{"compound": "barium thorium copper sulfide (Ba2ThCu2S5)", "space_group": "No. 12", "method": "r²SCAN", "formation energy [eV per atom]": -1.84}
{"compound": "silver aluminum selenide (AgAlSe2)", "space_group": "No. 166", "method": "PET-MAD-S 1.6 (machine-learned potential)", "formation energy [eV per atom]": -0.64}
{"compound": "Ti-Al compound Ti3Al", "space_group": "No. 59", "method": "HSE", "remark": "doubtful: it includes the strain energy of another functional's geometry", "formation energy [eV per atom]": -0.29, "experiment": "Ti3Al (P63/mmc): formation enthalpy -100 kJ/mol"}
{"compound": "Li2GeZrSe4", "space_group": "P2/m", "method": "r²SCAN", "formation energy [eV per atom]": -1.18}